First-principles data

## La4 O12 Ti3 (R-3, rhombohedral), (0001) biaxial strain, ε = +0.8%
mBJ results
theoretical E_g (direct): 3.712 eV
experiment: unstrained La4 O12 Ti3 (R-3): band gap = 3.95 eV (powder, diffuse reflectance onset)